With r²SCAN, we obtain for the (210) surface of MgCd4S5 in I-4 a surface energy σ of 0.51 J/m2.
With r²SCAN, we obtain for CoSmGe in Pnma, orthorhombic a formation energy of -0.59 eV atom⁻¹.
Calculations on the (1 1 2) surface plane of Zn$_{2}$CaGe$_{2}$ in I4/mmm, tetragonal with r2SCAN+rVV10 yield a workfunction of 4.22 eV.
Calculations on NaSi2N3 in Cmc21 with HSE06, of the electrons alone, at long wavelengths yield an index of refraction (n) of 1.957 and a birefringence of 0.066.
Calculations on the (0 1 0) surface plane of clinohedrite (CaZnSiO$_{4}$·H$_{2}$O) with r²SCAN yield a surface energy σ of 0.70 J/m2.
Experiment gives CrK2O4 (tarapacaite, Pnma) a density of 2.73 g/cm³. Calculations on CrK$_{2}$O$_{4}$ in Pnma, orthorhombic (non-spin-polarized) with r2SCAN+U yield a density of 2.79 g/cc.
Calculations on Ir$_{3}$Co in I4/mmm, tetragonal with r²SCAN yield a largest atom-resolved magnetic moment of 2.08 Bohr magnetons, a net magnetization of 0.57 T, a magnitude of the spin polarization at the Fermi level of 22 % and an energetic preference for ferromagnetism over the lowest-lying alternative ordering of 5 meV per magnetic atom.
With r2SCAN+DMFT at 600 K with a fixed double counting, we obtain for Ga$_{4}$Co$_{2}$Tc in P4/mmm, tetragonal (remark: with mostly assumed scattering) a κ$_{el}$ (DMFT, PM phase, T = 600 K) of 32.3 W/(m·K).
Calculations on Ho3P2S in Immm with r²SCAN yield a volume per atom of 21.7 A^3/atom.
With phonons alone in r2SCAN, at 300 K, we obtain for Sr$_{2}$N in R$\bar{3}$m, rhombohedral an electron mean free path λ at 300 K (r2SCAN, with any SOC correction) of 44.4 nm and a phonon-limited electrical resistivity at 300 K (r2SCAN, including any spin-orbit correction) of 8.51 μΩ·cm.
Experiment gives Ti2O3 (α-Al2O3 type, R-3c) a bulk modulus of 206.44 GPa (296 K, isothermal, Hill average of single-crystal constants, ultrasonic pulse). Calculations on Ti$_{2}$O$_{3}$ in C2/c, monoclinic with r2SCAN+U yield a B$_{0}$ of 181 GPa.
Calculations on ZrCu$_{2}$Sr$_{2}$S$_{5}$ in C2/m, monoclinic with AMSET without the carriers' screening of phonons (r2SCAN's bands fitted to HSE06's, with spin-orbit coupling) yield a relative contribution of polar optical phonons to hole scattering in the pure crystal at 900 K of 99 %, an AMSET p-type PF_best/PF_worst at 900 K and the optimal doping for the best axis of 7.1, an AMSET best-axis power factor S²σ at optimal hole doping at 900 K of 10.4 μW/(cm K²), a σ (p = 10¹⁹ cm⁻³, 900 K, AMSET) of 4 S/cm and a μ$_{p}$ from AMSET at 900 K and 10¹⁹ holes/cm³ of 3 cm²/(V s).
Calculations on ordered Hf$_{0.25}$Ti$_{0.75}$C in Pm$\bar{3}$m, cubic with r²SCAN yield a color coordinate difference a* − b* of -1.0.
Calculations on Au in Fm-3m with r²SCAN yield a formation energy of 0.00 eV atom⁻¹.
Calculations on BeZn$_{3}$O$_{4}$ in I$\bar{4}$2m, tetragonal with AMSET (on HSE06's bands) yield an electron mobility in the photodiode of 195.4 cm²/(V s) and a mobility μ$_{p}$ of holes in the photodiode material of 15.7 cm²/(V s).
Calculations on Ta3Si in P42/n with r²SCAN yield a B$_{0}$ of 221 GPa.
Calculations on ordered Hf$_{0.5}$Zr$_{0.5}$S$_{3}$ in Pm, monoclinic with HSE06 yield a calculated E$_{g}$ (direct) of 2.02 eV.
Calculations on Cu$_{4}$Bi$_{5}$S$_{10}$ in C2/m, monoclinic with Meep, on r2SCAN yield a wire-grid polarisation extinction ratio for 365 nm light of 34.6 dB and an optical transmission through the wire-grid polarizer (WGP) at 365 nm of 64 %.
Calculations on the (0001) surface plane of SnH$_{6}$S$_{2}$Cl$_{6}$ in P321, trigonal with r2SCAN+rVV10 yield a valence band maximum below the vacuum level of 7.33 eV.
Calculations on Ge$_{2}$Te$_{3}$ in C2/m, monoclinic with r²SCAN yield a formation energy of -0.04 eV atom⁻¹.
With the Bethe-Salpeter equation for an X-ray absorption spectrum (on r2SCAN's bands), we obtain for MgNaBO$_{3}$ in C2/c, monoclinic a Bethe–Salpeter O 1s photoabsorption cross section at the lowest-energy peak of 1.75 Mb.
As measured, SnZnP2 (I-42d) has a formation enthalpy of -86.6 kJ/mol. With r²SCAN, we obtain for chalcopyrite SnZnP$_{2}$ a formation energy of -0.28 eV atom⁻¹.
In the lab, CdLu2S4 (Fd-3m) shows a band gap of 2.5 eV (powder, 300 K, optical). With G0W0 from r2SCAN, we obtain for CdLu$_{2}$S$_{4}$ in Fd$\bar{3}$m, cubic an onset energy of fast electron-initiated impact ionization (G0W0) of 8.19 eV, a calculated G₀W₀ QP energy gap taken as input to the ionization rates of 2.68 eV, an onset of fast hole impact ionization (II) in one-shot GW of 11.7 eV and a G0W0 electron lifetime at 15 eV above the CBM of 0.75 fs.
Calculations on Sc$_{3}$Te$_{2}$Se$_{2}$ in C2/m, monoclinic (spin-orbit: if heavy) with Eliashberg theory (on r2SCAN's linear response, with PBEsol's spin-orbit correction) yield an isotropic Migdal–Eliashberg critical temperature of 0.0 K, a T$_{c}$ (anisotropic Eliashberg, r2SCAN, any SOC correction included) of 0.0 K, a total EPC strength of 0.25, an ω$_{log}$ (r2SCAN, with any SOC correction) of 18.2 meV, a Sommerfeld constant from r2SCAN with any spin-orbit coupling correction included of 9.66 mJ/(mol K²) and a product λ⟨ω²⟩ of EPC constant and mean square phonon frequency in r2SCAN, with any SOC correction of 109 meV².